Computed values

crystal; symmetry; system; theory; remark; result; experiment
ScInAl2N4; I-4; -; PBE; -; average volume per atom 12.8 Å³ per atom; -
zinc-blende CdS; F-43m, No. 216; -; PBEsol; -; "a 5.817 Å; crystal density 4.875 g/cm^3; mean NN distance 2.519 Å"; a = 5.82 Å (cubic, X-ray diffraction), density 4.82 g/cm³ (cubic)
Ga8Se5S3; P3m1; -; PBE+D3(BJ); -; electron band mass 0.17 m_e; -
tetragonal Au1 Hf2; I4/mmm, No. 139; +4.5% (001) biaxial strain; PBE; -; lowest ω_opt(Γ) (< 0 if imaginary) 68.34 cm-1; -
rhombohedral Al1 O6 Y3; R3, No. 146; -1.6% (0001) biaxial strain; CHGNet 0.3.0 (machine-learned potential); -; "strain energy 5.979 meV/atom; average in-plane normal stress (+ tensile, − compressive) -4.635 GPa"; -
β-Mn2V2O7; -; -; r2SCAN; -; average volume per atom 12.4 Å³ per atom; volume 12.85 Å³/atom (diffraction)
rhombohedral Cd1 Hg1 Se2; R3m, No. 160; -; PET-MAD-S 1.6 (machine-learned potential); -; B0 47 GPa; -
L10 NiFe; P4/mmm; -; SevenNet-l3i5 (machine-learned potential); -; lowest ω_opt(Γ) (< 0 if imaginary) 186.6 cm-1; -
D023 ZrAl3; -; -; revTPSS; doubtful: it includes the strain energy of another functional's geometry; ΔEf -0.51 eV per atom; formation enthalpy -206.4 kJ/mol, or -0.5348 eV/atom (D023 tetragonal (tI16), 298 K, solution calorimetry in liquid Al)
tetragonal Ag1 In2 Sn2; I4/mmm, No. 139; -; optB88-vdW; -; average volume per atom 26.4 Å³ per atom; -
Au; -; -; LDA; -; average volume per atom 16.5 Å³ per atom; volume 16.96 Å³/atom (diffraction)
monoclinic Cd3 S2 Se1; C2/m, No. 12; -2.4% (001) biaxial strain; PBEsol; -; average volume per atom 20.2 Å³ per atom; -
PtLiAu2; P2/m; -; MACE-MPA-0 (machine-learned potential); -; "isotropic shear modulus μ (Hill approximation) 33.65 GPa; modulus of elasticity (Hill average) 91.94 GPa; Poisson's ratio (Hill) 0.366; speed of sound (longitudinal, polycrystalline) 3.256 km/s; vt (polycrystal) 1.496 km/s; Debye temperature from elastic constants 197.3 K"; -
Sn4Ge7Si; P3m1; -1.6% biaxial strain in the (0001) plane; LDA; -; "density of states N(E) averaged over approximately EF ± 0.4 eV 0.155 states/eV per atom; average in-plane normal stress (+ tensile, − compressive) -2.262 GPa"; -
hexagonal F1 H4 P1; P63mc, No. 186; -; PBE; -; average volume per atom 16.2 Å³ per atom; -
trigonal Ba1 Ca1 O12 Sb4; P-31m, No. 162; +1.6% (0001) biaxial strain; PBE0@PBE; -; computed direct band gap 5.248 eV; -
rock-salt MnO; Fm-3m, No. 225; -; PBEsol; not the ground state; average volume per atom 10.2 Å³ per atom; volume 10.97 Å³/atom (diffraction)
monoclinic Hf1 Ir1 O8 V2; C2/m, No. 12; -; PBE; -; "density of states N(E) averaged over approximately EF ± 0.4 eV 0.419 states/eV per atom; electron spin polarization in an energy window around EF 54.08 %; maximum site-projected spin moment 0.480 μB"; -
HfZr3Se8; P-4m2; -; vdW-DF-cx; -; harmonic average of the effective mass of holes over crystal directions 0.276 m_e; -
CdCl2-type CoCl2; R-3m; +1.6% uniaxial strain along [11-20], other dimensions held; PBE+rVV10L; -; net spin moment 1.00 μB per atom; -
monoclinic Al2 Ga2 Ge1 O8; C2/m, No. 12; -; PBE; -; ΔEf -2.24 eV per atom; -
hexagonal Nb3 Se4; P63/m, No. 176; using the Nb3Te4 cell parameters; r2SCAN; -; "second-order elastic constant C33 80.81 GPa; second-order elastic constant C44 28.53 GPa; Poisson's ratio (Hill) 0.041; speed of sound (longitudinal, polycrystalline) 2.530 km/s; vt (polycrystal) 1.750 km/s; Debye temperature from elastic constants 190.1 K"; -
BiVS4; P2/m; +0.75% uniaxial strain along [010]; LDA; -; net spin moment 0.00 μB per atom; -
MoVN2; Pmm2; -; PET-OMat-S (machine-learned potential); -; "isotropic shear modulus μ (Hill approximation) 196.9 GPa; modulus of elasticity (Hill average) 498.6 GPa; Poisson's ratio (Hill) 0.267; speed of sound (longitudinal, polycrystalline) 8.955 km/s; vt (polycrystal) 5.053 km/s; Debye temperature from elastic constants 792.4 K"; -
trigonal Ag1 Co1 Cu1; P3m1, No. 156; -; EAM (force field); -; average volume per atom 13.7 Å³ per atom; -
tetragonal PbTiO3; P4mm, No. 99; uniaxial ε_[100] = +3%, ε⊥ = 0; PET-OMAD-S (machine-learned potential); -; lowest ω_opt(Γ) (< 0 if imaginary) 70.23 cm-1; -
tetragonal Cs2 F2 H2 Mg1; I4/mmm, No. 139; uniaxially strained by -1.5% along [001]; PBEsol; -; "strain energy 0.602 meV/atom; longitudinal stress in uniaxial tension (+) or compression (−) -0.523 GPa"; -
monoclinic Pt1 Se4 Ti1; P2/m, No. 10; -; rVV10; -; average volume per atom 22.7 Å³ per atom; -
FeCoNi; P3m1; -; PBEsol; -; average volume per atom 10.6 Å³ per atom; -
orthorhombic Si7 Sn1; Pmm2, No. 25; -; GFN1-xTB (tight binding); -; lowest ω_opt(Γ) (< 0 if imaginary) 64.38 cm-1; -
HfNbSiGe; Pmmm; -; PBE; -; "crystal density 8.908 g/cm^3; mean NN distance 2.667 Å; a 3.764 Å; cell length b 4.814 Å; c-axis lattice parameter 7.657 Å; mean distance between the niobium site and the 12 closest atoms 2.916 Å"; -
hexagonal Li1 Mg1 Pt4; P-6, No. 174; -; PBE; -; lowest ω_opt(Γ) (< 0 if imaginary) 70.64 cm-1; -